DFT results

| compound | symmetry | case | method | remark | result | experiment |
|---|---|---|---|---|---|---|
| Ga3AlSb4 | R3m, #160 | - | MACE-MPA-0 (machine-learned potential) | - | heat of formation -0.16 eV/atom | - |
| Sr2IrNiO6 | I4/m, #87 | - | r²SCAN+rVV10 | - | largest on-site spin moment 1.736 Bohr magnetons | - |
| In3GaSe4 | P3m1 | - | MACE-MPA-0+D3(BJ) (machine-learned potential) | - | stiffness matrix element C44 8.88 GPa | - |
| B2NAs | R3m, #160 | - | DFT-PBE | - | average volume per atom 9.9 Å³/atom | - |
| TaNbO5 | Pm, #6 | (001) in-plane biaxial strain of +1.5%, no out-of-plane cell relaxation | DFT-PBEsol | - | energy relative to the unstrained structure 9.858 meV/atom; average in-plane stress (σ_xx + σ_yy)/2 (tensile > 0) 7.880 GPa | - |
| Ta4BC | I422, #97 | - | PET-OMAD-S (machine-learned potential) | - | heat of formation -0.38 eV/atom | - |
| rutile GeO2 | P42/mnm | - | DFT-PBEsol | - | a 4.426 Å; lattice constant c 2.887 Å; volumetric mass density 6.144 g/cc; mean distance to the closest neighbouring atom 1.885 Å; minimum distance from Ge to its nearest neighbors 1.885 Å; distance from Ge to its farthest first-shell neighbor 1.917 Å | a = 4.39, c = 2.86 Å (rutile), density = 6.286 g/cm³ (rutile, 293 K, X-ray) |
| NaMgPO3 | Cmcm | - | MACE-MPA-0 (machine-learned potential) | - | lowest Γ-point phonon frequency excluding acoustic modes (imaginary reported as negative) -604.7 1/cm | - |
| SrAgMnAs2 | I-4m2, #119 | fixed SrCuMnAs2 cell | DFT-r2SCAN | - | mean density of states in a window of roughly ±0.2 eV centred on E_F 0.242 states/eV per atom; spin polarization P close to the Fermi level 73.71 %; largest on-site spin moment 3.996 Bohr magnetons | - |
| half-Heusler titanium cobalt antimonide | - | (111) plane strained biaxially by -2% | DFT-PBEsol | - | energy relative to the unstrained structure 11.77 meV/atom; average in-plane stress (σ_xx + σ_yy)/2 (tensile > 0) -5.684 GPa | - |
| spinel cadmium indium selenide | - | uniaxial strain ∥ [111]: +2.4% | DFT-PBE | - | energy relative to the unstrained structure 3.213 meV/atom; uniaxial stress (+ tensile, − compressive) 1.638 GPa | - |
| ScSbSe3 | R3m, #160 | - | PBE+D3(BJ) | - | heat of formation -0.97 eV/atom | - |
| CrB-type calcium monosilicide | Cmcm, #63 | - | PET-OMat-S (machine-learned potential) | - | average volume per atom 23.8 Å³/atom | volume = 24.22 Å³/atom (diffraction) |
| Pb2ZrTiO6 | Amm2 | - | DFT-PBEsol | - | heat of formation -2.48 eV/atom | - |
| MgCaO2 | Pmn2_1, #31 | - | r²SCAN+rVV10 | - | calculated band gap 3.57 eV | - |
| Nb6As5P | C2, #5 | (001) plane strained biaxially by +2% | DFT-PBEsol | - | average volume per atom 17.4 Å³/atom | - |
| MgSnZn2O4 | P-42m | -0.8% uniaxial strain along [001] | mBJ | - | conduction-band effective mass 0.63 mₑ | - |
| In4AlSb5 | R3m, #160 | - | r²SCAN+D3(BJ) | - | directionally averaged hole effective mass (harmonic mean) 0.068 mₑ | - |
| HfZrP2I2 | - | 2D sheet | DFT-PBEsol | doubtful | conduction-band effective mass 0.85 mₑ | - |
| Ge2Si3C3Sn2 | R3m, #160 | (0001) in-plane biaxial strain of +2%, no out-of-plane cell relaxation | DFT (LDA) | - | energy relative to the unstrained structure 10.69 meV/atom; average in-plane stress (σ_xx + σ_yy)/2 (tensile > 0) 5.098 GPa | - |
| SnO | - | sheet | DFT-PBEsol | - | electron affinity 2.47 eV | - |
| Na5CoSO2 | P4/mmm | -1.5% biaxial strain in the (001) plane, other dimensions held | DFT-PBE | - | calculated band gap 0.82 eV | - |
| cobaltous oxide (CoO) | Cmc2_1, #36 | - | DFT-PBEsol | doubtful | mean density of states in a window of roughly ±0.4 eV centred on E_F 0.843 states/eV per atom | - |
| La2FeAlO6 | C2/m, #12 | - | revPBE | - | largest on-site spin moment 4.035 Bohr magnetons | - |
| TlCu7O4 | P2/m, #10 | - | DFT-r2SCAN | - | volumetric mass density 6.823 g/cc; mean distance to the closest neighbouring atom 1.907 Å; a 4.322 Å; b 5.935 Å; lattice constant c 6.886 Å; β angle of the conventional unit cell 100.7 ° | - |
| BaGa2H2 | P-3m1 | +3% uniaxial strain along [0001] | DFT-r2SCAN | - | average volume per atom 17.9 Å³/atom | unstrained BaGa2H2 (P-3m1): volume = 17.40 Å³/atom (diffraction) |
| Ga2GeSiO7 | Cm, #8 | fixed In2GeSiO7 cell | DFT-PBEsol | - | mean distance to the closest neighbouring atom 1.776 Å; average of the 6 shortest interatomic distances from the Ga site 2.140 Å | - |
| carbon dioxide (CO2) | P4_2/mnm, #136 | - | PET-OMAD-S (machine-learned potential) | doubtful: it relaxed to a cell whose proportions differ from the given one's by over 8% | average volume per atom 10.4 Å³/atom | CO2 (Pa-3): volume = 14.82 Å³/atom (150 K, diffraction) |
| BaCaYBiO6 | F-43m | - | HSE06@PBE | - | calculated direct band gap 3.738 eV | - |
| Ga3Al4P2As5 | Cm, #8 | (010) plane strained biaxially by -1% | DFT-PBEsol | - | conduction-band effective mass 0.33 mₑ | - |
| Zr3FeAl2C | Fd-3m, #227 | - | DFT-PBE | - | a 12.15 Å | - |
| Al3GaN4 | Pm, #6 | - | revPBE | doubtful: it includes the strain energy of another functional's geometry | heat of formation -1.04 eV/atom | - |